Computed values

Q: What does MACE-MPA-0 (machine-learned potential) give for CrLa$_2$CaO$_6$ (R$\bar{3}$)?
A: The cell volume per atom is 13.6 Å³/atom.

Q: What does Stillinger-Weber (force field) give for ZnCdSSe (P3m1) (-0.75% (0001) biaxial strain)?
A: The cell volume per atom is 23.5 Å³/atom.

Q: What does PET-OMAD-S (machine-learned potential) give for Cd3S2Se (P-3m1)?
A: The cell volume per atom is 20.6 Å³/atom.

Task: estimate the BLYP result for SrNb2C2 (P2/m) (-1% biaxial strain in the (010) plane).
Answer: cell volume per atom 18.2 Å³/atom

Q: What does PET-OMat-S (machine-learned potential) give for W$_2$HfCN$_2$ (P3m1)?
A: The cell volume per atom is 10.9 Å³/atom.

Task: estimate the PET-MAD-S 1.6 (machine-learned potential) result for TiSi2O6 (C222) (-2.25% biaxial strain in the (100) plane).
Answer: cell volume per atom 15.2 Å³/atom

Q: What does WC give for TaLuO$_4$ (I$\bar{4}$m2)?
A: The cell volume per atom is 14.2 Å³/atom.
Measurements on TaLuO4 (P2/c) find a volume of 11.92 Å³/atom (diffraction).

Task: estimate the DFT-LDA result for PbSnO$_3$ (Amm2) (-3.6% (001) biaxial strain).
Answer: cell volume per atom 12.7 Å³/atom
As measured, unstrained PbSnO3 (Fd-3m) has a volume of 15.39 Å³/atom (diffraction).

Q: What does DFT-LDA give for Bi2Te3 (R-3m) (-1.6% biaxial strain in the (0001) plane)?
A: The cell volume per atom is 32.7 Å³/atom.
When unstrained Bi2Te3 (R-3m) is measured, the volume is 33.87 Å³/atom (diffraction).

Task: estimate the GGA-PBEsol result for BiTlSe$_2$ (R$\bar{3}$m).
Answer: cell volume per atom 29.2 Å³/atom

Q: What does r²SCAN give for face-centered cubic Al?
A: The cell volume per atom is 15.9 Å³/atom.
In the lab, it shows a volume of 16.60 Å³/atom (diffraction).

Task: estimate the GGA-PBE result for Cu3Au-type Pt$_3$Sc.
Answer: cell volume per atom 16.1 Å³/atom
Measurements on it find a volume of 15.45 Å³/atom (diffraction).

Task: estimate the GGA-PBEsol result for Ti2WNiSi4 (Pm).
Answer: cell volume per atom 13.7 Å³/atom

Q: What does GGA-PBEsol give for GaScCuO$_4$ (R3m)?
A: The cell volume per atom is 11.1 Å³/atom.

Task: estimate the GGA-PBE result for AlGa$_5$P$_3$As$_3$ (Pm) (+3.6% (010) biaxial strain).
Answer: cell volume per atom 23.5 Å³/atom

Task: estimate the LAK result for Na$_2$H$_8$AsPO$_{10}$ (Pm) (under 9 GPa) (remark: doubtful: the cell isn't fully relaxed).
Answer: cell volume per atom 8.4 Å³/atom